DFT results

Compound  Symmetry  Case  Theory  Remark  Result  experiment
tetragonal diplatinum silicide  -  -  r2SCAN  -  phonon-limited resistivity at 300 K 4.2 μΩ cm  Pt2Si (I4/mmm): resistivity 35.2 μΩ cm (film, 295 K, four-point probe)
rhombohedral Ga3InP2Sb2  #160  -  PBEsol  -  lowest optical phonon at the zone centre (negative if imaginary) 27.62 cm⁻¹  -
KAgSO4  I-4  -  MACE-MPA-0 (machine-learned potential)  without LO-TO splitting  highest zone-center phonon frequency 1007 cm-1  -
ZnLuGaSe2STe  P1  -  HISS  -  transverse speed of sound in a polycrystal 1.429 km/s; elastic Debye temperature 157.8 K  -
trigonal Al2LaSi2  #164  -  vdW-DF-cx  -  volume 21.4 Å³/atom  -
trigonal Ga3InTe2S2  #156  at a pressure of 3 GPa  vdW-DF3-opt1  -  volume 24.6 Å³/atom  -
rhombohedral Ga2CuLa  #166  -  PET-OMAD-S (machine-learned potential)  -  bulk modulus 73 GPa  -
orthorhombic ZnNiRuY2  #44  -  PBEsol  -  formation energy -0.41 eV/atom  -